Calculations on the Ca₈HfTi₇O₂₄ (114) surface (I4/m) with r2SCAN meta-GGA yield a specific surface energy of 1.3 J/m2.
Calculations on COS (R3m) with DD-r²SCANH yield an offset of the lowest direct gap above the band gap computed with DD-r²SCANH of 0.22 eV.
Calculations on ZrCuSiAs-type LaZnAsO with HSE06 hybrid DFT yield a magnetization M of 0.0 μB per atom.
With r2SCAN meta-GGA, we obtain for Ca₂Ag₁₂Ga₅ (R3̄m) a ΔE_f of -0.1 eV/atom.
Calculations on the CaCu5-type YFe₅ (101̄0) surface with r2SCAN meta-GGA (remark: on the YFe side of (10−10), next to Fe) yield a r2SCAN CH₄* dissociation barrier of 0.91 eV, a r2SCAN CH₄(g) dissociative chemisorption barrier of 0.796 eV and a TS energy for CH₄ bond scission calculated with the r2SCAN meta-GGA of 0.80 eV.
Calculations on Al₅C₃N (P6₃mc) with the study of doping limits (r²SCAN, against HSE06's band edges) yield an n-type Fermi-level pinning position below the conduction band edge of 0.447 eV and a p-type Fermi-level pinning energy above the valence-band maximum of 1.20 eV.
With r2SCAN meta-GGA, we obtain for a neutral vacancy on the N sublattice (V_N) in Hf₄NbN₄ (I4/m) (nitrogen chemical potential at its upper limit) an E_form of 3.8 eV.
With r2SCAN meta-GGA, we obtain for Zn₃BeS₄ (R3m) an E_b (hydrogenic donor) of 49.0 meV, an effective donor Bohr radius a_D of 17.5 angstrom and a static permittivity ε_s in the screened Coulomb potential of a point charge of 8.4.
Calculations on Sc5GeAs2 (Pnma) with r²SCAN+rVV10 yield a ρ of 4.67 g/cm^3, an E_compound − E_competing phases of 31 meV/atom, a cohesive energy of 5.03 eV/atom and a density of states at the Fermi level of 0.74 per eV per atom.
With r2SCAN meta-GGA, we obtain for Rb₃V₅O₁₄ (P31m) a V/N of 16 A^3/atom. Experiment gives Rb3V5O14 (P31m) a volume of 15.76 Å³/atom (296 K, diffraction).
With r2SCAN meta-GGA, we obtain for Sc₃MgAg₄ (R3̄m) a ΔE_f of -0.3 eV/atom.
Calculations on Se vacancy in Cu3VSe3S (R3m) with r²SCAN, against HSE06's band edges yield a donor level below the CBM of 0.94 eV and a deepest defect transition level, from the nearer of the VBM and CBM of 0.79 eV.
With r2SCAN meta-GGA, we obtain for the MAX-phase Ta₂GaC (0001) surface (remark: on the Ta side of (0001), with the saddle 0.42 eV below the gas) a r2SCAN H₂O(g) dissociative chemisorption barrier of 0.00 eV.
Calculations on a neutral vacancy on the S sublattice (V_S) in spinel ZnCo₂S₄ (sulfur chemical potential at its upper limit) with r2SCAN meta-GGA yield an E_form of 2.8 eV.
With r2SCAN meta-GGA, we obtain for the (001) surface of TbFeAl (Amm2) a specific surface energy of 1.4 J/m2.
With r2SCAN meta-GGA, we obtain for Sr7Al12ZrO24Se2 (Cm) a G-modulus of 32 GPa and a modulus of elasticity of 85 GPa.